L12 Ni3Mn [Pm-3m], on the lattice of Ni3Pd by HSE06 (remark: without LO-TO splitting) -> highest optical phonon frequency at Γ 240 1/cm
SiCN2 [Pmn21], +1% biaxial strain in the (001) plane by PBEsol (remark: without LO-TO splitting) -> highest optical phonon frequency at Γ 1149 1/cm
rutile niobium dioxide, on the lattice of MoO2 by MACE-MPA-0 (machine-learned potential) (remark: without LO-TO splitting) -> highest optical phonon frequency at Γ 528 1/cm
GaAlPBi [P-4m2] by r2SCAN (remark: without LO-TO splitting) -> highest optical phonon frequency at Γ 385 1/cm
CuPt2Si [C2/m] by PBEsol (remark: without LO-TO splitting) -> highest optical phonon frequency at Γ 324 1/cm
GaInNAs [Pmn21] by rev-vdW-DF2 (remark: without LO-TO splitting) -> highest optical phonon frequency at Γ 552 1/cm
BaAg2Si2 [I4/mmm], +2% biaxial strain in the (110) plane by BEEF-vdW (remark: without LO-TO splitting) -> highest optical phonon frequency at Γ 346 1/cm
zinc oxide (ZnO), +1% uniaxial strain along [1-100], other dimensions held by PBEsol (remark: without LO-TO splitting) -> highest optical phonon frequency at Γ 522 1/cm; vs experimental value: ZnO (P63mc): highest zone-centre phonon 552 cm⁻¹ (the silent B1 mode, at 10 K, by inelastic neutron scattering, on a single crystal)
magnesium niobate (MgNb2O6) [C2/m] by r2SCAN (remark: without LO-TO splitting) -> highest optical phonon frequency at Γ 871 1/cm; vs experimental value: MgNb2O6 (Pbcn): highest zone-centre phonon 906.8 cm⁻¹ (powder, doped, Raman)
AlInSe2 [Cm] by r2SCAN (remark: without LO-TO splitting) -> highest optical phonon frequency at Γ 344 1/cm
LaCo2PbSi [I4mm] by PBEsol (remark: without LO-TO splitting) -> highest optical phonon frequency at Γ 401 1/cm
ordered SnS0.2Se0.6Te0.2 [R3m], +0.75% uniaxial strain along [0001] by PBEsol (remark: without LO-TO splitting) -> highest optical phonon frequency at Γ 198 1/cm
LuSc2InN4 [I4/mmm] by PBEsol (remark: without LO-TO splitting) -> highest optical phonon frequency at Γ 537 1/cm
Na2CdSnCl6 [R3] by PET-MAD-S 1.6 (machine-learned potential) (remark: without LO-TO splitting) -> highest optical phonon frequency at Γ 255 1/cm
LuCoIrGe2 [I-4m2] by HSE06 (remark: without LO-TO splitting) -> highest optical phonon frequency at Γ 306 1/cm
ordered Sr2PBr0.5I0.5 [R-3m] by r2SCAN (remark: without LO-TO splitting) -> highest optical phonon frequency at Γ 270 1/cm